Simulation summary

Compound; Space group; System; Theory; Remark; Result; measured
potassium dichloroiodate (KICl₂); #166; neutral I interstitial (Iᵢ), supercell size: 28 atoms; PBEsol; doubtful; computed largest energy gap near the Fermi level 0.877 eV; -
2H β-CuCNS; -; -; LDA; -; "computed largest energy gap near the Fermi level 1.961 eV; computed E_gap (HOMO-LUMO) 1.961 eV"; band gap = 3.6 eV
ScAgSe₂; #113; Cl at the Se position (Cl_Se), substituted fraction x = 1/16; HSE06; -; "computed largest energy gap near the Fermi level 1.075 eV; computed E_gap (HOMO-LUMO) 0.141 eV; M_tot per cell 0.999 μ_B; largest on-site spin moment 0.277 μ_B"; -
Cd₄HgS₂Se₃; #1; neutral Se on the S site (Se_S) (next to 4 Cd), supercell size: 30 atoms; HSE06; -; "computed largest energy gap near the Fermi level 1.279 eV; computed E_gap (HOMO-LUMO) 1.279 eV"; -
double perovskite La₂FeCoO₆; #148; Pb at the Co position (Pb_Co), substituted fraction x = 1/4; HSE06; -; "computed largest energy gap near the Fermi level 1.823 eV; computed E_gap (HOMO-LUMO) 0.000 eV; M_tot per cell 19 μ_B; largest on-site spin moment 4.106 μ_B"; -
AcCd₂BiO₆; #146; -; RS-DDH; doubtful; computed largest energy gap near the Fermi level 2.584 eV; -
Cd6HgTe7; P1; neutral Cd vacancy (site 1 of 6), 28-atom cell; r²SCAN; -; "computed largest energy gap near the Fermi level 1.013 eV; computed E_gap (HOMO-LUMO) 0.000 eV"; -
Hf₂TiO₆; #136; Zr at the Ti position (Zr_Ti), substituted fraction x = 1/4; TASK; -; "computed largest energy gap near the Fermi level 3.463 eV; computed E_gap (HOMO-LUMO) 3.463 eV"; -
In₄Ga₂AlAs₇; #8; -; HSE06; -; "computed largest energy gap near the Fermi level 0.546 eV; computed E_gap (HOMO-LUMO) 0.546 eV"; -
Y₂C₃N₆; #12; Sn at the Y position (Sn_Y), substituted fraction x = 1/6; LDA; -; "computed largest energy gap near the Fermi level 1.389 eV; computed E_gap (HOMO-LUMO) 0.000 eV"; -
hafnium trisulfide (HfS₃); #11; -; DSH; -; "computed largest energy gap near the Fermi level 2.280 eV; computed E_gap (HOMO-LUMO) 2.280 eV"; optical gap = 1.95 eV (ZrSe3 type, diffuse reflectance spectroscopy)
Rb₃NaBe₂F₈; #164; Li at the Be position (Li_Be), doped with 25% lithium; HSE06; -; "computed largest energy gap near the Fermi level 7.719 eV; computed E_gap (HOMO-LUMO) 0.356 eV; M_tot per cell 1 μ_B; largest on-site spin moment 0.334 μ_B"; -